First-principles data

| Formula | Space group | System | Functional | Remark | Result | experiment |
|---|---|---|---|---|---|---|
| Pt₂FeMn | I4̄m2, No. 119 | ε_[001] = -0.5%, uniaxial | r²SCAN+rVV10 | - | average DOS within approximately ±0.2 eV of the Fermi level 0.491 states/eV per atom; Fermi-surface average of vF 4.409 10⁵ m/s; spin polarization ratio near the Fermi energy 41.55 %; largest on-site spin moment 3.917 μB | - |
| hcp Zn | P6₃/mmc, No. 194 | ε_[0001] = +1%, uniaxial | PET-OMat-S (machine-learned potential) | doubtful: it relaxed to a cell whose proportions differ from the given one's by over 8% | atomic volume 15.1 Å^3/atom | unstrained Zn (P63/mmc): volume 15.21 Å³/atom (diffraction) |
| BeSe | F4̄3m, No. 216 | lattice parameters set to BeS values | DFT-PBEsol | - | bulk elastic modulus 150 GPa | unstrained BeSe (zinc blende (B3), F-43m): bulk modulus 92.2 GPa (powder, 300 K) |
| NaBiSe2 | P4/mmm | - | PET-OMat-S (machine-learned potential) | - | atomic volume 26.4 Å^3/atom | - |
| ZnSrTe₂ | P3m1, No. 156 | P = 0.5 GPa | PET-OMAD-S (machine-learned potential) | - | atomic volume 36.6 Å^3/atom | - |
| CsCeO2 | P4/mmm | - | DFT (LDA) | doubtful | average DOS within approximately ±0.2 eV of the Fermi level 1.173 states/eV per atom; spin polarization ratio near the Fermi energy 56.15 % | - |
| HgSrBaAs₂ | P3m1, No. 156 | - | PET-MAD-S 1.6 (machine-learned potential) | - | lowest q = 0 optical phonon frequency ν_opt (minus sign if imaginary) 52.79 cm^-1 | - |
| SnZn₃Pd₃Ge | Pm, No. 6 | - | PET-OMat-S (machine-learned potential) | - | formation energy per atom -0.32 eV per atom | - |
| Cs4ClBr3 | Cmmm | - | DFT-PBE | doubtful | harmonic mean of the directional hole effective masses 1.585 m_e | - |
| MoCrN₂ | P4/mmm, No. 123 | - | DFT (LDA) | - | calculated VBM–CBM gap 0.00 eV | - |
| BeCd₂Se₃ | P3m1, No. 156 | - | DFT (LDA) | - | calculated VBM–CBM gap 1.00 eV | - |
| MgAgZn2 | Fm-3m | at 8 GPa | PBE+D3(BJ) | - | atomic volume 14.8 Å^3/atom | - |
| Ba₂OI₂ | Ibam, No. 72 | biaxial ε∥ = -1.5%, (001) plane | PET-MAD-S 1.6 (machine-learned potential) | - | strain energy per atom 2.567 meV/atom; average in-plane stress (tensile positive) -0.779 GPa | - |
| Cd₃Mg₃SeTe₅ | P3m1, No. 156 | [112̄0]–[11̄00] shear strain: +1.5% | HSE06@PBE | - | calculated Eg^dir 1.810 eV | - |
| BC8 Si | - | - | revPBE | doubtful: it includes the strain energy of another functional's geometry | ΔE vs. the cubic diamond phase 170.0 meV/atom | - |
| B2 CdAu | Pm3̄m, No. 221 | biaxial ε∥ = +1%, (110) plane | DFT (r2SCAN) | - | average DOS within approximately ±0.2 eV of the Fermi level 0.238 states/eV per atom; Fermi-surface average of vF 15.73 10⁵ m/s; strain energy per atom 1.735 meV/atom; average in-plane stress (tensile positive) 1.595 GPa | - |